Simulation summary

CoPtO₂ (R-3m), antimony dopant on a cobalt site, 1 of 7 replaced | HSE06 | density of states within about 0.4 eV of the Fermi energy 0.329 states/eV per atom
Zr₂Fe₂CSi₂ (C2/m) | PBEsol | a-axis lattice constant 10.02 Å | b-axis length 3.689 Å | c-axis lattice parameter 6.384 Å | crystal density 6.459 g/cm^3 | average nearest-neighbor distance ⟨dNN⟩ 2.075 Å | lattice parameter β (conventional cell) 127.9 °
Heusler GaNi₂Nb (Fm-3m) | r2SCAN | a-axis lattice constant 5.932 Å; vs measured: a = 5.956 Å (experimental value quoted from Waki et al.)
ZrScTe (P4/nmm), (100) surface, t_film = 12.2 Å | PBEsol | density of states within about 0.2 eV of the Fermi energy 0.852 states/eV per atom
PbGeP₂O₈ (C2/c), neutral phosphorus antisite on the germanium site, calculated in a cell of 48 atoms | r2SCAN | mean radial displacement of the defect's first coordination shell (positive outward) -0.168 Å | largest atomic shift in the host crystal 0.329 Å
VNbNa₂S₄ (P-6m2), neutral sulfur antisite on the sodium site, calculated in a cell of 32 atoms | r2SCAN (remark: doubtful) | net μ_spin per cell 0.058 Bohr magnetons | maximum atom-resolved spin moment 1.322 Bohr magnetons
RhNi4 (I4/m) | MACE-MPA-0 (machine-learned potential) | C44 129.0 GPa | ν_VRH 0.308 | polycrystalline longitudinal elastic wave velocity vl 5.949 km s⁻¹ | polycrystalline shear wave velocity 3.131 km s⁻¹ | Debye temperature ΘD from the average sound velocity 458.9 K
Ta₂ScLuO₈ (P2) | MACE-MPA-0+D3(BJ) (machine-learned potential) | bulk elastic modulus 154 GPa
PtCo₂RuSi₂ (P4mm) | MACE-MPA-0 (machine-learned potential) | volume per atom 12 Å3/atom
Al₂Ga₃NP₄ (Cm) | rMS-RPBEl | hole effective mass mh* harmonically averaged over directions 0.288 mₑ
TaVO₄ (P2/c), neutral vanadium antisite on the tantalum site, calculated in a cell of 24 atoms | r²SCAN+D3(BJ) | calculated largest gap near EF 1.367 eV | calculated E_LUMO − E_HOMO 0.000 eV
ReNb₂TaS₈ (Imm2), neutral rhenium antisite on the sulfur site (site 2 of 4), 24 atoms per supercell, pure elements as reference | rVV10 | E_f 4.5 eV
SnPb₂STe₂ (P3m1), (11-20) surface, t_film = 4.4 Å | r²SCAN+rVV10+SOC | ionisation energy 4.9 eV
WVO₅ (P1) | SCAN+rVV10 | net magnetization 0.1 μB/atom
MnCaCsCl₆ (C2), iodine dopant on a chlorine site (site 1 of 3), 1 of 18 replaced | HSE06 | calculated largest gap near EF 2.190 eV | calculated E_LUMO − E_HOMO 1.744 eV | net μ_spin per cell 12 Bohr magnetons | maximum atom-resolved spin moment 4.002 Bohr magnetons
Ni₄PtCo₄ (I4/mmm), (110) surface, t_film = 21.2 Å | r²SCAN+rVV10 (remark: doubtful: the run may have ended in a false, metastable or unconverged electronic or spin state) | density of states within about 0.2 eV of the Fermi energy 0.834 states/eV per atom | degree of spin polarisation around EF -64.15 %
SrCaAg3 (Cmcm), (010) surface, 13.9 Å film | PBEsol+D3(BJ) | density of states within about 0.2 eV of the Fermi energy 0.558 states/eV per atom
MnTe₂ (P-3m1), iron dopant on a manganese site, 1 of 9 replaced | rVV10 | a-axis lattice constant 3.891 Å | c-axis lattice parameter 6.048 Å | mean dopant–neighbour distance over the 6 closest atoms 2.641 Å | relative change in volume per atom -1.236 %
Au₂ZrMg₃ (Pmc2₁), (110) surface, t_film = 4.0 Å | r2SCAN (remark: doubtful: it includes the strain energy of another functional's geometry) | specific surface energy 1.2 J/m^2
ZnYInGeN4 (C2) | PBEsol | median optical excitation energy 5.584 eV | formation energy referenced to the I-42m phases of ZnY₂GeN₄ and ZnIn₂GeN₄ -12.35 meV/atom
CoY₂MgC (P4/mmm) | HSE06 | formation energy -0.1 eV atom⁻¹
Ni₉ScGe₂ (P4/mmm), tin dopant on a germanium site, 1 of 8 replaced | PBEsol | substitutional energy 0.6 eV
Pb₄AsI₅ (P-1) | LDA | calculated largest gap near EF 0.743 eV | calculated E_LUMO − E_HOMO 0.743 eV
Ag₂SiTe₃ (Cm) | PET-MAD-S 1.6 (machine-learned potential) | volume per atom 31 Å3/atom